C6H7NO3S (Pca21): calculated and measured properties

Volume. Calculations give 10.27 Å³/atom with r²SCAN+rVV10. In the lab it is 10.55 Å³/atom (120 K, diffraction).